Compound & Symmetry & Case & Theory & Calculated direct band gap [eV] & measured \\
\hline
Mg3ZnO4 & P4/mmm & -3.6% uniaxial strain along [001] & HSE06@PBE & 5.158 & - \\
HfSr$_{2}$GeO$_{6}$ & Fm$\bar{3}$m, #225 & - & r2SCAN & 5.384 & - \\
SiGe & C2/m, #12 & +1.5% (100) biaxial strain & GW (G0W0@PBE) & 0.897 & - \\
MgZn3O4 & Amm2 & -2% uniaxial strain along [010] & PW91 & 1.325 & Mg0.25Zn0.75O (alloy, wurtzite, P63mc): band gap = 3.8 eV (film, 300 K, optical absorption) \\
BaCaGa$_4$O$_8$ & Imm2 & ε$_{biax}$ = +1% in the (001) plane & PBEsol & 3.122 & - \\
Be2Zn2S3Se & P3m1 & - & SCAN & 2.793 & - \\
NbScBa$_{2}$O$_{6}$ & P4/mmm, #123 & - & HSEsol & 1.942 & - \\
rhombohedral AlLaO$_{3}$ & R$\bar{3}$c, #167 & - & PBE0 & 6.134 & band gap = 5.6 eV (perovskite) \\
4H-SiC & P6$_{3}$mc, #186 & - & HSE06@PBE & 4.410 & SiC (3C, F-43m): smallest direct gap = 5.8 eV (X5v-X1c critical point transition, assigned with band calculation, reflectivity) \\
Mo$_{3}$WS$_{8}$ & Cm, #8 & -2% uniaxial deformation along [010] & HSE06@PBE & 2.074 & - \\
wurtzite ZnO & P6$_{3}$mc, #186 & - & PW91 & 0.758 & band gap = 3.37 eV (wurtzite, bulk) \\
Sr2ZrPbO6 & Amm2 & - & r2SCAN & 1.782 & - \\